Simulation summary

| formula | space group | case | lab value | functional | remark | result |
|---|---|---|---|---|---|---|
| Mg2SeTe | R-3m | - | - | LAK | - | calculated minimum direct band gap 1.892 eV |
| theta-Al2O3 | - | - | Al2O3 (α, R-3c): band gap 8.7 eV (single crystal) | M05-2X | - | calculated minimum direct band gap 10.54 eV |
| 3R-MoSe2 | - | - | MoSe2 (P63/mmc): smallest direct gap 1.47 eV (single crystal, optical absorption) | GW (G₀W₀@HSE06) | - | calculated minimum direct band gap 2.092 eV |
| thortveitite-type Ca2As2O7 | - | - | - | HISS | - | calculated minimum direct band gap 6.793 eV |
| CsPbCl3 | R-3c | lattice fixed to that of CsPbBr3 | - | PBEsol+D3(BJ) | - | calculated minimum direct band gap 2.174 eV |
| HfZrGe2O8 | I-4m2 | -0.8% biaxial strain in the (100) plane | - | DFT (r2SCAN) | - | calculated minimum direct band gap 5.217 eV |
| Al3As2Sb | Imm2 | (010) biaxial strain, ε = +4.5% | - | M08-HX | - | calculated minimum direct band gap 3.704 eV |
| InGa2AlO6 | R-3 | - | - | MS-B86bl | doubtful: the cell isn't fully relaxed | calculated minimum direct band gap 3.060 eV |
| Bi2O2Se | I4/mmm | +1% axial strain in the [100] direction | - | hybrid DFT (HSE06) | - | calculated minimum direct band gap 1.992 eV |
| SrCaO2 | I41/amd | -1.5% axial strain in the [110] direction | - | hybrid DFT (HSE06) | - | calculated minimum direct band gap 5.002 eV |
| Mg4ZnCdS6 | C2/m | under an applied pressure of 15 GPa | - | DFT (PBEsol) | - | calculated minimum direct band gap 1.727 eV |
| Ga2PAs | P3m1 | - | GaP0.5As0.5 (alloy, F-43m): smallest direct gap 2.04 eV (polycrystal, 1e+17 carriers per cm³, 300 K, electroreflectance) | SCAN | - | calculated minimum direct band gap 1.160 eV |
| H2SO4 | C2/c | under an applied pressure of 1.5 GPa | - | DD-r2SCANH | - | calculated minimum direct band gap 11.87 eV |
| TiSnPtSe6 | P312 | - | - | r2SCAN0 | - | calculated minimum direct band gap 2.039 eV |
| MgZn4SeTe4 | Imm2 | [001] axis strained by +2.4%, remaining dimensions unchanged | - | M06-SX | - | calculated minimum direct band gap 2.232 eV |
| chalcostibite CuSbS2 | Pnma | +3.6% uniaxial strain along [100] | unstrained CuSbS2 (Pnma): smallest direct gap 1.6 eV (300 K, optical absorption) | hybrid DFT (HSE06) | - | calculated minimum direct band gap 1.681 eV; strain energy per atom 7.118 meV/atom; uniaxial stress (+ tensile, − compressive) 2.930 GPa |
| Na2TiTeO6 | R3 | (0001) biaxial strain, ε = -2.4% | - | DFT (r2SCAN) | - | calculated minimum direct band gap 3.498 eV |
| VNO | P21/c | on the lattice of NbNO | - | B3PW91 | - | calculated minimum direct band gap 1.923 eV |
| InAlSe3 | C2/m | - | - | HSE06+D3(BJ) | - | calculated minimum direct band gap 1.691 eV; shear modulus (VRH average) 10.78 GPa; Young's modulus (Voigt–Reuss–Hill average) 29.22 GPa; Poisson's ratio ν_H in the Hill approximation 0.355 |
| Ca6S5Se | C2/m | at 6 GPa | - | HISS | - | calculated minimum direct band gap 4.296 eV |
| In2AlP2As | P3m1 | (0001) biaxial strain, ε = -3% | - | hybrid DFT (HSE06) | - | calculated minimum direct band gap 1.863 eV |
| Na2Pd3Se4 | Fmmm | - | - | HISS | - | calculated minimum direct band gap 1.694 eV; directionally averaged hole effective mass (harmonic mean) 0.784 m_0 |
| fergusonite LuTaO4 | C2/c | - | - | mTASK | - | calculated minimum direct band gap 5.562 eV |
| KLi5H4At2 | C222 | - | - | DSH | - | calculated minimum direct band gap 5.286 eV |
| BeO | F-43m | +2% biaxial strain in the (110) plane | unstrained BeO (P63mc): band gap 10.6 eV | DFT (PBEsol) | - | calculated minimum direct band gap 7.097 eV |
| Ba2ScBiO6 | R-3 | +2% biaxial strain in the (0001) plane, other dimensions held | - | hybrid DFT (HSE06) | - | calculated minimum direct band gap 3.288 eV |
| Sr2ZnS2F2 | P-4m2 | - | - | SCAN | - | calculated minimum direct band gap 3.087 eV |
| Li2TiN2 | P-3m1 | [1-100] axis strained by +2.4%, remaining dimensions unchanged | - | hybrid DFT (HSE06) | - | calculated minimum direct band gap 2.434 eV |
| AuAlS2 | P3m1 | lattice fixed to that of AgAlS2 | - | HSE12 | - | calculated minimum direct band gap 2.738 eV |
| Rb2PdF3Cl | Amm2 | - | - | HISS | - | calculated minimum direct band gap 4.801 eV |
| Be3ZnSe4 | P-43m | under an applied pressure of 12 GPa | - | hybrid DFT (HSE06) | - | calculated minimum direct band gap 3.316 eV |
| Rb2AuI | Fm-3m | - | - | hybrid DFT (HSE06) | - | calculated minimum direct band gap 3.332 eV |